Formula	Space group	Case	Theory	Remark	Volume [A^3/atom]	observed
L21 CeAu₂In	-	-	r²SCAN	-	23	volume 22.28 Å³/atom (diffraction)
TiRuFeAl	No. 216	-	PBEsol	-	13	-
TiNiAl₆	No. 12	P = 10 GPa	EAM (force field)	doubtful: it relaxed to a cell whose proportions differ from the given one's by over 8%	15	-
In2Si2O7	Fd-3m	at 5 GPa	PET-OMat-S (machine-learned potential)	-	10	In2Si2O7 (C2/m) at ambient pressure: volume 11.89 Å³/atom (300 K, diffraction)
PbZrF6	Cmme	-	PBEsol	-	14	-
C₈O₄Te₂	No. 58	(001) in-plane biaxial strain of +1%	HSE06+D3	-	17	-
La₂AuCu	No. 26	-	HSEsol	-	26	-
HfZrCu₂Ga₂	No. 187	+0.5% uniaxial deformation along [0001]	BEEF-vdW	-	17	-
P	R-3m	at 2 GPa	r²SCAN+D3(BJ)	-	22	P (Cmce) at ambient pressure: volume 19.03 Å³/atom (293 K, diffraction)
FePt₂Ag	No. 123	-	N12	-	15	-
PbCd₂STe₂	No. 44	-	PBEsol	-	34	-
Al₂B₆N₅P₃	No. 156	-1% uniaxial deformation along [11̄00]	SevenNet-0 (machine-learned potential)	-	9	-
Sr₄In₃AuN₄	No. 107	(001) in-plane biaxial strain of +1.5%	PBEsol	-	20	-
C₁₄H₁₀N₂	No. 14	P = 1 GPa	rVV10	-	9	C14H10N2 (P21/c) at ambient pressure: volume 9.51 Å³/atom (296 K, diffraction)
SnH₃Cl	No. 36	-	vdW-DF	-	20	-
YZnGa	No. 44	-	N12	-	19	-
MgScIr₄	No. 216	-	MACE-MPA-0 (machine-learned potential)	-	16	-
GdPdSn2	P4/nmm	-	PET-OMat-S (machine-learned potential)	-	24	-
Hf₆VCrMn₈	No. 139	-	PET-OMat-S (machine-learned potential)	-	15	-
W3Au	Pm-3n	-1.6% uniaxial strain along [111]	r²SCAN	-	16	-
HfNi5	Cmmm	-	PET-OMat-S (machine-learned potential)	-	12	-
RbMgSb	No. 129	-	r²SCAN	-	34	-
VRu₇	No. 187	-	r²SCAN+rVV10	-	13	-
SO₂ (sulfur dioxide)	No. 41	+2% uniaxial deformation along [010]	r²SCAN+D3(BJ)	-	17	unstrained SO2 (Aea2): volume 18.45 Å³/atom (143 K, diffraction)
InGaPSb	No. 17	-	optPBE-vdW	-	28	-
Ti₅Si	No. 65	P = 5 GPa	MACE-MPA-0 (machine-learned potential)	-	15	-
TiNb₂NiCu₆	No. 99	-	PET-OMat-S (machine-learned potential)	-	14	-
In₂ZnSiO₄	No. 12	-	PBEsol	-	12	-
Ta₃PdPt₂	No. 123	-	PBEsol	-	16	-
AuAlSe₂	No. 160	-	SevenNet-0 (machine-learned potential)	-	27	-
CuAlS2	Cm	-	PBEsol	-	18	CuAlS2 (I-42d): volume 18.38 Å³/atom (diffraction)
gamma-nitrogen	-	P = 2 GPa	PET-MAD-S 1.6+D3(BJ) (machine-learned potential)	-	17	-